At the DFT-LDA level, V2CO (P63/mmc) shows a DOS within ~0.2 eV of EF of 0.647 states/eV per atom.
Experimentally, unstrained Hf2Ga3 (Fdd2) has a volume of 17.53 Å³/atom (diffraction). According to DFT (PBEsol), Hf2Ga3 (Cmcm) (+1.5% uniaxial strain along [010]) has an average volume per atom of 17.5 Å³ per atom.
At the HSE06 hybrid DFT level, NbAu2 (P6/mmm) shows an E_form of -0.13 eV/atom.
At the HSE06 hybrid DFT level, Sn3Br2I4 (P-3m1) (at 2 GPa) shows a calculated lowest direct bandgap of 2.037 eV.